Computed values

Al2O3 in Cm / r2SCAN / low-frequency dielectric constant: 7.4; vs expt.: Al2O3 (alumina): static permittivity = 9.5
Ca2TiO4 in Fd-3m, temperature: 300 / r2SCAN / r2SCAN-BTE phonon thermal conductivity at 300 K, maximised over all directions: 13.12 W/m·K / r2SCAN-BTE orientationally averaged lattice thermal conductivity at 300 K in the isotopically pure limit: 13.27 W/m·K / four-phonon (4ph) share of scattering among the phonons responsible for heat transport at 300 K from the Peierls–Boltzmann equation in r2SCAN: 4.2 % / phonon mean free path at 50% cumulative lattice thermal conductivity at 300 K (BTE, r2SCAN): 57.2 nm / κL along a at 300 K (BTE, r2SCAN): 13.12 W/m·K / r2SCAN lattice thermal conductivity κL in the b direction at 300 K from the phonon Boltzmann equation: 13.12 W/m·K
La2ZnGaSiAsO2 in R3m / r2SCAN / ρ: 5.82 g/cm^3 / formation energy ΔEcp relative to the most competing phases: 103 meV per atom / atomization energy per atom: 5.06 eV per atom
WTeSe in P63mc / HSE06+D3 / total magnetic moment per atom: 0.00 μB/atom
SnSb2Te4 in R-3m / r2SCAN+rVV10 / rigidity modulus: 22 GPa / modulus of elasticity: 55 GPa
GeSb2I2 in R-3m / HSE06 / HSE06 minimum same-k energy spacing from the lowest conduction band to the next near the conduction band minimum (up to 5 eV): 0.46 eV
ZrPt3 in P63/mmc / HSE06, intrinsic part, bands filled at 300 K / spin-Hall conductivity (SHC) at the HSE06 level: 166 ħ/e S/cm / HSE06 spin Hall conductivity with spin polarization parallel to the spin current: 42 ħ/e S/cm
AgCuIn2S4 in P2_1 / r2SCAN / formation energy: -0.60 eV per atom
Pd3SeS2(103) slab in P4_2/mmc / r2SCAN+rVV10 / workfunction: 5.46 eV
Sc3InTe6 in R3 / r2SCAN / bulk modulus B: 50 GPa
BN in Amm2 / r2SCAN / theoretical Eg^dir: 1.22 eV; vs expt.: BN (hexagonal layered, P63/mmc): smallest direct gap = 6.36 eV (film, 300 K, photocurrent excitation spectroscopy)
GaGe2As in R3m, temperature: 300 / Boltzmann equation in r2SCAN+rVV10 / direction-averaged lattice thermal conductivity κL at 300 K from dispersion-corrected r2SCAN: 39.6 W/m·K / smallest eigenvalue of the κL tensor at 300 K (r2SCAN-BTE): 36.43 W/m·K / lattice thermal conductivity anisotropy ratio κ_max/κ_min at 300 K (BTE, r2SCAN): 1.13 / average phonon broadening relative to mode frequency at 300 K from the BTE with the r2SCAN functional: 0.50 % / relative coherence contribution to the lattice thermal conductivity at 300 K (BTE, r2SCAN): 0.79 %
MnPdPt2O6 in Cmmm, (021) surface / r2SCAN+U / surface energy σ: 1.40 J m-2
O3-NaCoO2 in R-3m, temperature: 300 / Boltzmann equation in r2SCAN+U / average lattice thermal conductivity at 300 K from the Boltzmann transport equation with r2SCAN+U: 40.79 W/m·K / smallest principal value of the r2SCAN+U lattice thermal conductivity tensor at 300 K: 16.12 W/m·K / κL,max/κL,min (r2SCAN+U, 300 K): 3.3 / mean relative phonon linewidth at 300 K (r2SCAN+U): 0.8 % / proportion of κ_lat due to intermode phonon tunnelling at 300 K (Boltzmann transport, r²SCAN+U): 0.00 %; vs expt.: thermal conductivity = 37 W/(m K) (in the basal plane, 300 K)
Na3As in Fm-3m, temperature: 600, bands: hse06, doping: 21 / r2SCAN's bands fitted to HSE06's (with spin-orbit coupling) / bandgap of the input band structure (HSE06 with spin-orbit coupling, negative if the bands overlap): 0.80 eV
AlS in Pnnm / LDA / R(58.4 nm) from TDDFT: 4.7 % / R(30.4 nm) from TDDFT: 0.16 % / inverse absorption coefficient α⁻¹ at 58.4 nm from time-dependent density functional theory: 29.9 nm / inverse absorption coefficient α⁻¹ at 30.4 nm from time-dependent density functional theory: 425.8 nm
ScAlTiO5 in Pnma / r2SCAN / low-frequency dielectric constant: 15.2
SnTa2O6 in Pnma / HSE06 / theoretical band gap: 2.91 eV
(VO)2P2O7 in Pbcn / r2SCAN+U / maximum local moment m_max: 0.73 μ_B / saturation magnetization: 0.00 T / energy of the lowest non-ferromagnetic order relative to the ferromagnetic state: -5 meV per magnetic atom
BeIn2S4 in Pnma / MPB, on r2SCAN with the gap of HSE06 / lower wavelength bound of a waveguide's anomalous-dispersion regime: 777 nm
Al6As4O15 in P-1 / r2SCAN / bulk modulus B: 78 GPa
BiNiO3 in P-1, temperature: 300 / Boltzmann equation in the hybrid HSE06 (remark: without scattering by spins) / HSE06-BTE ⟨κl⟩ at 300 K: 2.29 W/m·K / lattice thermal conductivity along the least conductive direction at 300 K (BTE, HSE06): 1.82 W/m·K / anisotropy factor κ_lat(max)/κ_lat(min) at T = 300 K from the BTE with the HSE06 hybrid functional: 1.56
CaTeO4 in Pbcn / a photodiode's simulation (drift-diffusion, with HSE06's gap and AMSET on r2SCAN's bands) / photodiode f_3dB: 3.15 GHz / efficiency-bandwidth product: 3.15 GHz / J_sat: 217.6 A/cm² / quantum efficiency at a wavelength of 193 nm: 100 %
Pb2Ta2O7 in Cmc2_1 / r2SCAN / rigidity modulus: 59 GPa / modulus of elasticity: 148 GPa